formula & space group & case & functional & remark & result & lab value \\
\hline
triclinic SrLa3Y3HfO12 & P1, #1 & - & r2SCAN meta-GGA & - & magnetization M 0.00 Bohr magnetons per atom & - \\
trigonal Zn2In2Se5 & P3m1, #156 & - & r2SCAN+rVV10 & - & magnetization M 0.00 Bohr magnetons per atom & - \\
Cu3FeRh4O9 & P-6m2 & - & r2SCAN+U & - & mass per unit volume 6.76 g/cc; E_hull (compound itself excluded from the hull) 24 meV/atom & - \\
orthorhombic FeRhO2(SO4) & Fddd, #70 & - & r2SCAN+U+rVV10 & - & formation energy from the elements -1.28 eV per atom & - \\
orthorhombic Ca2AuRuO6 & Imma, #74 & (110)-oriented surface & r2SCAN meta-GGA & - & surface energy 0.93 J/m^2 & - \\
Ta2ON2 & Pnma & - & r2SCAN meta-GGA & - & formation energy from the elements -1.78 eV per atom & - \\
B27 HfB & - & spin polarisation off & r2SCAN meta-GGA & - & mass per unit volume 12.17 g/cc; E_coh 7.07 eV per atom; density of states at the Fermi level 0.371 per eV per atom & HfB (orthorhombic, Pnma): density = 12.19 g/cm³ (theoretical density) \\
monoclinic InGa3S6 & P2_1, #4 & - & r2SCAN+rVV10 & - & magnetization M 0.00 Bohr magnetons per atom & - \\
rock-salt ThN & Fm-3m, #225 & - & r2SCAN meta-GGA & - & cell volume per atom 17.3 Å3/atom & volume = 17.07 Å³/atom (diffraction) \\
cubic PbZrO3 & Pm-3m, #221 & (100)-oriented surface & r2SCAN meta-GGA & perhaps lowered by a distortion & surface energy 1.00 J/m^2 & - \\
orthorhombic Na5Ni5Al8O24 & Amm2, #38 & - & r2SCAN meta-GGA & - & formation energy from the elements -2.19 eV per atom & - \\
Mn3Ni2Be20Al5 & R3m & - & r2SCAN meta-GGA & - & shear modulus G 128.8 GPa; E 290 GPa & - \\
ThMn4C4 & I4/m & - & r2SCAN meta-GGA & - & maximum on-site magnetic moment 2.42 Bohr magnetons; magnetization 1.11 T; spin polarization ratio at the Fermi energy (absolute value) 16 %; ferromagnetic stabilization energy relative to the lowest competing magnetic order 8 meV per magnetic atom & - \\
orthorhombic BaHfAl & Pmmn, #59 & - & DFT (PBEsol) & - & formation energy from the elements -0.23 eV per atom & - \\
rhombohedral ScZrO2 & R-3m, #166 & - & r2SCAN meta-GGA & - & magnetization M 0.00 Bohr magnetons per atom & - \\
monoclinic GaHfSbO6 & P2_1, #4 & - & r2SCAN+rVV10 & - & formation energy from the elements -2.50 eV per atom & - \\